DFT results

DFT-PBEsol run on CrMnAl (I4mm) finished: elastic constant C13 = 147.6 GPa, elastic constant C33 = 310.2 GPa, elastic constant C44 = 154.7 GPa, Poisson's ratio (Hill average) = 0.230, longitudinal speed of sound in a polycrystal = 7.946 km/s, transverse speed of sound in a polycrystal = 4.708 km/s
DFT-PBEsol run on Ta2RuPt (I4/mmm) finished: elastic constant C13 = 206.3 GPa, elastic constant C33 = 447.3 GPa, elastic constant C44 = 131.4 GPa, Poisson's ratio (Hill average) = 0.344
DFT-PBEsol run on YAgSSe (R-3m) finished: elastic constant C13 = 54.24 GPa, elastic constant C33 = 98.56 GPa, elastic constant C44 = 26.07 GPa, Poisson's ratio (Hill average) = 0.376, longitudinal speed of sound in a polycrystal = 4.103 km/s, transverse speed of sound in a polycrystal = 1.832 km/s
DFT-PBEsol run on Co2NiAl5 (R-3m) finished: elastic constant C13 = 60.82 GPa, elastic constant C33 = 213.1 GPa, elastic constant C44 = 40.39 GPa, largest spin moment on one atom = 1.247 μB, Poisson's ratio (Hill average) = 0.305
DFT-PBEsol run on Ba5Cr5O14 (P-3m1) (remark: not the ground state) finished: elastic constant C13 = 65.44 GPa, elastic constant C33 = 238.3 GPa, elastic constant C44 = 38.09 GPa, largest spin moment on one atom = 2.009 μB, Poisson's ratio (Hill average) = 0.309 [experiment: ordered moment = 0.9 μB (5-layer polytype, for Cr, 5 K, neutron powder diffraction)]
DFT-PBEsol run on Cs3Au2Br (P4/mmm) finished: elastic constant C13 = 10.03 GPa, elastic constant C33 = 25.02 GPa, elastic constant C44 = 9.81 GPa, Poisson's ratio (Hill average) = 0.254, longitudinal speed of sound in a polycrystal = 2.035 km/s, transverse speed of sound in a polycrystal = 1.169 km/s
DFT-PBEsol run on NiAgAl2 (P4/mmm) finished: elastic constant C13 = 118.7 GPa, elastic constant C33 = 141.8 GPa, elastic constant C44 = 76.88 GPa, Poisson's ratio (Hill average) = 0.328, longitudinal speed of sound in a polycrystal = 5.535 km/s, transverse speed of sound in a polycrystal = 2.800 km/s
DFT-PBEsol run on Mn2ZnAl (P4/mmm) finished: elastic constant C13 = 110.9 GPa, elastic constant C33 = 167.0 GPa, elastic constant C44 = 126.3 GPa, largest spin moment on one atom = 2.574 μB, Poisson's ratio (Hill average) = 0.254, longitudinal speed of sound in a polycrystal = 6.015 km/s